r²SCAN run on tetragonal ScAg3 intermetallic [P4/nmm] finished: D_calc = 8.078 g cm⁻³, mean nearest-neighbour distance = 2.870 Å, a-axis lattice constant = 3.471 Å, c-axis lattice parameter = 12.58 Å, average of the 12 shortest interatomic distances from the Sc site = 3.162 Å
r²SCAN run on orthorhombic Ca4O2TeSe [Amm2] finished: D_calc = 3.635 g cm⁻³, mean nearest-neighbour distance = 2.474 Å, a-axis lattice constant = 6.698 Å, b-axis lattice constant = 3.983 Å, c-axis lattice parameter = 13.66 Å, average of the 2 shortest interatomic distances from the Ca site = 2.259 Å
r²SCAN run on Zn2AgGaSe4 [Amm2] finished: D_calc = 5.348 g cm⁻³, mean nearest-neighbour distance = 2.422 Å, a-axis lattice constant = 4.054 Å, b-axis lattice constant = 8.228 Å, c-axis lattice parameter = 11.62 Å, average of the 4 shortest interatomic distances from the Ag site = 2.558 Å
r2SCAN+D3(BJ) run on TaW3Se8 [Pmm2] finished: D_calc = 9.053 g cm⁻³, mean nearest-neighbour distance = 2.539 Å, a-axis lattice constant = 3.338 Å, b-axis lattice constant = 12.95 Å, c-axis lattice parameter = 5.787 Å, average of the 6 shortest interatomic distances from the Ta site = 2.566 Å
r²SCAN run on tetragonal MgTaRuCu intermetallic [P4/nmm] finished: D_calc = 9.868 g cm⁻³, mean nearest-neighbour distance = 2.641 Å
rev-vdW-DF2 run on tetragonal rubidium manganese antimonide RbMnSb [P4/nmm] finished: D_calc = 4.815 g cm⁻³, mean nearest-neighbour distance = 3.027 Å, a-axis lattice constant = 4.608 Å, c-axis lattice parameter = 8.517 Å, average of the 4 shortest interatomic distances from the Sb site = 2.749 Å; vs measured: a = 4.717 Å (powder, 9.9 K, neutron diffraction)
PBEsol run on AgCrF5 [Immm], spins alternating (110) planes finished: D_calc = 4.183 g cm⁻³, mean nearest-neighbour distance = 1.892 Å
r²SCAN run on Mg3CoAu2 [P4/mmm] finished: D_calc = 9.086 g cm⁻³, mean nearest-neighbour distance = 2.719 Å, a-axis lattice constant = 3.133 Å, c-axis lattice parameter = 9.790 Å, average of the 8 shortest interatomic distances from the Co site = 2.630 Å
r2SCAN+rVV10 run on trigonal Nb2W3S2Se8 [P3m1] finished: D_calc = 7.673 g cm⁻³, mean nearest-neighbour distance = 2.534 Å, a-axis lattice constant = 3.379 Å, c-axis lattice parameter = 31.38 Å, average of the 6 shortest interatomic distances from the W site = 2.532 Å
r²SCAN run on rhombohedral Co4Ga3Pb intermetallic [R-3m] finished: D_calc = 10.19 g cm⁻³, mean nearest-neighbour distance = 2.458 Å, a-axis lattice constant = 3.987 Å, average of the 8 shortest interatomic distances from the Pb site = 2.794 Å
r²SCAN run on cubic CoInSn intermetallic [F-43m] finished: D_calc = 8.404 g cm⁻³, mean nearest-neighbour distance = 2.657 Å, a-axis lattice constant = 6.137 Å, average of the 8 shortest interatomic distances from the Co site = 2.657 Å
HSE06 run on trigonal PbAs2O6 [P-31m] finished: D_calc = 6.576 g cm⁻³, mean nearest-neighbour distance = 1.915 Å, a-axis lattice constant = 4.881 Å, c-axis lattice parameter = 5.544 Å, average of the 6 shortest interatomic distances from the As site = 1.835 Å; vs measured: density 6.42 g/cm³ (288 K), a = 4.87, c = 5.49 Å (PbSb2O6 type)
r²SCAN run on trigonal ordered Hf0.5Zr0.5C [P3m1] finished: D_calc = 9.561 g cm⁻³, mean nearest-neighbour distance = 2.330 Å, a-axis lattice constant = 3.310 Å, c-axis lattice parameter = 21.51 Å
HSE06 run on triclinic Sn2Zn3Te2O3 [P1] finished: D_calc = 5.775 g cm⁻³, mean nearest-neighbour distance = 2.115 Å, a-axis lattice constant = 5.995 Å, b-axis lattice constant = 6.412 Å, c-axis lattice parameter = 6.446 Å, Sn-site bond distance averaged over the first neighbor shell = 2.464 Å
r²SCAN run on orthorhombic Y3Pd3CdPb2 intermetallic [Amm2] finished: D_calc = 9.216 g cm⁻³, mean nearest-neighbour distance = 2.896 Å, a-axis lattice constant = 3.746 Å, b-axis lattice constant = 13.72 Å, c-axis lattice parameter = 7.799 Å, average of the 12 shortest interatomic distances from the Pb site = 3.231 Å
PBEsol run on monoclinic Au5Ni4 intermetallic [C2/m], spins alternating (010) planes finished: D_calc = 15.95 g cm⁻³, mean nearest-neighbour distance = 2.643 Å